Simulation summary

At the r2SCAN level, BaGeO₃ (space group Cmcm) shows a bulk modulus of 63 GPa. At the HSE06 level, Ca₄AgAsSe₂ (space group I4/mmm) shows a computed band gap of 2.15 eV. According to HSE06, CaYAlHfO₆ (space group P1̄) has a computed least direct gap of 6.69 eV and a computed band gap with spin-orbit coupling of 6.61 eV. At the r²SCAN+U level, VP₂O₇ (space group P1̄) shows a shear modulus of 39 GPa and a Young's modulus of 81 GPa. According to r2SCAN, beta-Ga₂O₃(100) surface (space group C2/m) has an ionization potential of 7.31 eV. At the PBEsol level, Ti₂CN (space group R3̄m) shows a resistivity at 300 K of a square wire 8 nm wide of 23.3 μΩ cm. At the r²SCAN+rVV10 level, CuMg12Zn3Te16 (space group I-43m) shows an energy of formation of -0.83 eV per atom. Experimentally, Cu2HgSiTe4 (I-42m) has a density of 6.5416 g/cm³ (tetragonal, calculated from X-ray cell). At the PBEsol level, stannite Cu₂HgSiTe₄ shows a density of 6.59 g/cm³, an energy above competing phases of 3 meV/atom and a states at Fermi level of 0.01 per eV per atom. According to r2SCAN, the vanadium molybdenum sulfide VMo₂S₄ (space group C2/m) has a density of 5.32 g/cm³, an energy above competing phases of 21 meV/atom and a cohesive energy of 4.95 eV/atom. At the r²SCAN, with faces that a learned potential relaxed and DFT didn't level, the barium molybdenum oxide Ba₃Mo₂O₇ (space group I4/mmm) shows a formation energy of a 5 nm particle, from slabs that a learned potential relaxed and DFT didn't of -2.549 eV per atom. At the r²SCAN+DMFT at 600 K level, RuReSiO₈ (space group C222₁) (double counting: following, kelvin: 600) shows a magnetic ions' share of the states at the poorer edge of the gap by DMFT, taken as 0 if there is no gap or a wide band sets it of 0.00 %. According to r2SCAN, the neutral tin vacancy in NaSn₂I₃Br₂ (space group Cmcm) (tin-rich environment) has a defect formation energy of 1.71 eV. According to r2SCAN, the palladium copper gold boride Pd₆Cu₄Au₆B (space group Im3̄m) has a net moment of 0.00 μB per atom. According to r2SCAN, K₂Ge₂O₃ (space group I2₁3) has an energy of formation of -1.60 eV per atom. At the r2SCAN level, the sodium chromium titanium oxide NaCrTiO₄ (space group Pmc2₁) shows a net moment of 0.00 μB per atom. According to r²SCAN+rVV10, KSrMg₂Sn₂ intermetallic (space group P4/nmm) has a volume of 31.2 Å³ per atom. According to the study of a defect (r²SCAN, against HSE06's band edges), nitrogen at the oxygen position in delafossite AgAlO₂ (space group R3̄m) has a defect's formation energy in mid-gap, under the growth that favours it of 5.00 eV. Measurements on LiBiO3 (Pccn) find an optical gap of 1.63 eV (diffuse reflectance) and an optical gap of 1.8 eV (diffuse reflectance). At the HSE06 level, the lithium bismuth oxide LiBiO₃ (space group R3̄) shows a computed least direct gap of 2.88 eV and a computed band gap with spin-orbit coupling of 2.71 eV. According to r²SCAN+rVV10, Li₄Al₃Sb₂Te₂I₃ (space group I4̄m2) has a shear modulus of 12 GPa and a Young's modulus of 33 GPa. According to r2SCAN, NbWSi (space group P-62m) has a shear modulus of 127 GPa and a Young's modulus of 326 GPa. According to DD-r²SCANH with spin-orbit coupling, the copper gallium tungsten oxide CuGaW₂O₈ (space group C2/c) has an excess of the least direct gap over the band gap by DD-r2SCANH of 0.06 eV. In experiments on YInO3 (P63cm), the band gap is 3.8 eV (powder, diffuse reflectance edge). At the HSE06 level, the yttrium indium oxide YInO₃ (space group Pnma) shows a computed band gap of 4.30 eV. At the r2SCAN level, AlN (space group Pbam) shows a mean surface energy of the equilibrium shape of 2.37 J/m², a share of the equilibrium shape on its main form of face of 19 %, a flatness of the equilibrium shape of 1.04, an elongation of the equilibrium shape of 1.17, a sphericity of the equilibrium shape of 0.93 and a formation energy of a 5 nm particle of -1.401 eV per atom. According to r2SCAN, the scandium magnesium carbide Sc₂MgC (space group P3m1) has a volume of 19.4 Å³ per atom. According to r2SCAN, an interstitial hydrogen atom in Y₂ScPd₃ intermetallic (space group Cmcm) has a binding energy of one added H atom of 0.32 eV, a volume that one added H atom takes up of 1.3 Å³ and a change of the cell's net moment with one H atom added of 0.00 μB. At the DD-r²SCANH level, AlPS₄ (space group P2₁/c) shows a computed band gap of 4.58 eV. According to r²SCAN+U, NaMg₃Ti₇SiO₁₆ (space group P1) has a bulk modulus of 157 GPa. At the r2SCAN level, KHg4Ga5Se6S6 (space group P1) shows a volume of 25.5 Å³ per atom. According to r²SCAN+rVV10, BeAlGe₂AsTe (space group P3m1) has a net moment of 0.00 μB per atom. At the PBEsol level, the zinc scandium nitride ZnSc₁₁N₁₂ (space group Cmmm) shows a density of 4.55 g/cm³, an energy above competing phases of 65 meV/atom and a states at Fermi level of 0.21 per eV per atom. At the r2SCAN level, the (0001) surface plane of zirconium gold nitride Zr₂Au₂N (space group R3̄m) shows a work function of 3.74 eV. At the r²SCAN, against HSE06's band edges level, an interstitial hydrogen atom in cesium gallium telluride CsGaTe₂ (space group C2/c) shows a defect's donor level, below the conduction-band bottom of 1.08 eV, a defect's acceptor level, above the valence-band top of 1.15 eV, a defect's deepest level, from the nearer band edge of 1.08 eV and a formation energy of interstitial H⁺ at the valence-band top of 0.69 eV.